{"compound": "IrMg₃O₆", "space_group": "R-3", "method": "r²SCAN", "shear elastic modulus [GPa]": 69, "elastic modulus [GPa]": 180}
{"compound": "Ta₂S₅", "space_group": "C2/m", "method": "HSE06", "calculated direct gap E_g^dir [eV]": 1.25, "calculated band gap with SOC [eV]": 0.98}
{"compound": "HfMgAg₂O₄", "space_group": "Pnnm", "method": "r²SCAN", "volume [Å³ per atom]": 13.6}
{"compound": "cuprous fluoride", "space_group": "I4/mmm", "method": "r²SCAN", "volume [Å³ per atom]": 13.7}
{"compound": "Fe₃Sb₂", "space_group": "C2/m", "method": "r2SCAN+rVV10", "remark": "the magnetic order is undecided", "total magnetic moment per atom [μ_B/atom]": 1.57}
{"compound": "AuSc₃", "space_group": "Pnma", "method": "r²SCAN", "enthalpy of formation [eV/atom]": -0.50}
{"compound": "CaBa₄Ge", "space_group": "P4/nmm", "method": "r²SCAN", "maximum on-site magnetic moment [μB]": 0.10, "volume magnetization μ_0M [T]": 0.00, "magnitude of the spin polarization at the Fermi level [%]": 0.00}
{"compound": "Nb₂SrO₅", "space_group": "Cmmm", "method": "r²SCAN", "volume [Å³ per atom]": 12.4}
{"compound": "RhCo₃Fe₃Mn", "space_group": "P4/mbm", "method": "r²SCAN", "volume [Å³ per atom]": 12.1}
{"compound": "vanadia", "space_group": "P2₁/m", "system": "nonmagnetic calculation", "experimental value": "V2O5 (Pmmn): volume 12.65 Å³/atom (diffraction)", "method": "r2SCAN+rVV10", "volume [Å³ per atom]": 12.2}
{"compound": "RuNbS₄", "space_group": "C2/m", "method": "r2SCAN+rVV10", "density [g cm⁻³]": 4.69, "energy relative to the most stable decomposition products [meV per atom]": 77, "cohesion energy [eV/atom]": 5.20}
{"compound": "NiBaC", "space_group": "I4/mmm", "method": "r²SCAN", "remark": "the magnetic order is undecided", "maximum on-site magnetic moment [μB]": 0.07, "volume magnetization μ_0M [T]": 0.02, "magnitude of the spin polarization at the Fermi level [%]": 31, "energy gain of the FM state over the most stable alternative spin configuration [meV per magnetic atom]": 1}
{"compound": "Li6NI3", "space_group": "Fm-3m", "system": "(110) surface", "method": "r²SCAN", "remark": "perhaps lowered by a distortion", "specific surface energy [J/m²]": 0.17}
{"compound": "Co₂B₆O₁₂F₃N", "space_group": "R3", "method": "r2SCAN+U+rVV10", "density [g cm⁻³]": 3.09, "energy relative to the most stable decomposition products [meV per atom]": 29}
{"compound": "SmAlSF4", "space_group": "C2/m", "method": "r2SCAN+rVV10", "volume [Å³ per atom]": 13.8}
{"compound": "Na2TcPb", "space_group": "P4/nmm", "method": "r²SCAN", "enthalpy of formation [eV/atom]": 0.22}